DFT results

trigonal ordered In0.5Ga0.5Se in P3m1, 2D form, 2 ML
functional: r2SCAN+D3(BJ)
calculated smallest direct gap: 1.502 eV

monoclinic TiS2 in C2/m, 2D form, 1 monolayer
functional: r2SCAN+D3(BJ)
calculated smallest direct gap: 0.629 eV

monoclinic ScO2 in C2/m, (010) face, thickness t = 5.0 Å
functional: HSE
calculated smallest direct gap: 3.729 eV

monoclinic GaNaAs in C2/m, (001) face, thickness t = 7.1 Å
functional: HSE
calculated smallest direct gap: 1.385 eV

monoclinic PtHf2S3Se3 in Cm
functional: HISS
calculated smallest direct gap: 1.953 eV
hole mass (harmonic mean over directions): 0.387 m_e

orthorhombic ordered Cd0.5Hg0.5Te in Pnma, (001) face, thickness t = 12.0 Å
functional: GGA-PBEsol
calculated smallest direct gap: 0.817 eV

tetragonal Hg2AgBSe4 in I-4, (100) face, thickness t = 14.4 Å
functional: HSE12
calculated smallest direct gap: 1.338 eV

hexagonal Na6AsBi in P-6m2, (11-20) face, thickness t = 10.5 Å
functional: HSE
calculated smallest direct gap: 0.547 eV

trigonal OsRuSrO6 in P312, (11-20) face, thickness t = 5.3 Å
functional: HSE
calculated smallest direct gap: 1.647 eV
largest spin moment on one atom: 0.426 μB

MgBiS2Br, (100) film, about 13 Å thick (on the ordered crystal's own axes), with La for the outermost Bi
functional: HSE
calculated smallest direct gap: 2.252 eV

orthorhombic UO3 in P212121, (100) face, thickness t = 13.0 Å
functional: HSE
calculated smallest direct gap: 3.699 eV
experimental value: bulk UO3 (P21): band gap 2.17 eV (experimental value quoted from Idriss)

monoclinic YLaS3 in P21/m, (110) face, thickness t = 10.6 Å
functional: GGA-PBEsol
calculated smallest direct gap: 1.379 eV

rhombohedral LaKS2 in R-3m, (11-20) face, thickness t = 6.4 Å
functional: GW (G0W0 from r2SCAN)
calculated smallest direct gap: 4.167 eV

CsClF6 in R-3m, (11-20) surface, 5.7 Å film
functional: PBEsol+D3
calculated smallest direct gap: 3.369 eV

TiAuAl in F-43m
functional: HSE
calculated smallest direct gap: 1.249 eV
hole mass (harmonic mean over directions): 1.478 m_e

orthorhombic ordered InAs0.5Sb0.5 in Pmc21, (110) face, thickness t = 3.9 Å
functional: HSE
calculated smallest direct gap: 2.006 eV
experimental value: InAs0.5Sb0.5 (alloy, zinc blende, F-43m): band gap 0.11 eV (film, 5 K, magneto-infrared transmission)